With SevenNet-l3i5 (machine-learned potential), we obtain for CrNb$_2$CN$_2$ (space group Immm) a V/N of 10.4 A^3/atom.
Calculations on fcc La (space group Fm$\bar{3}$m) with PBEsol yield a V/N of 33.7 A^3/atom. In experiments on it, the volume is 37.03 Å³/atom (diffraction).
With SevenNet-l3i5+D3(BJ) (machine-learned potential), we obtain for Hf$_2$SnS$_6$ (space group C2/m) a V/N of 21.9 A^3/atom.
With PET-OMat-S (machine-learned potential), we obtain for LaBiOSe2 (space group P4/nmm) a V/N of 25.7 A^3/atom.
With PET-OMAD-S (machine-learned potential), we obtain for WMoSi$_4$ (space group C2/m) a V/N of 13.3 A^3/atom.
With PET-MAD-S 1.6 (machine-learned potential), we obtain for Au (space group Fm-3m) a V/N of 17.8 A^3/atom. Measurements on Au (Fm-3m) find a volume of 16.96 Å³/atom (diffraction).
Calculations on AlAs with PET-OMat-S+D3(BJ) (machine-learned potential) yield a V/N of 22.8 A^3/atom. When it is measured, the volume is 22.67 Å³/atom (diffraction).
With PBE, we obtain for Li$_2$TaNbO$_6$ (space group R$\bar{3}$) a V/N of 10.9 A^3/atom.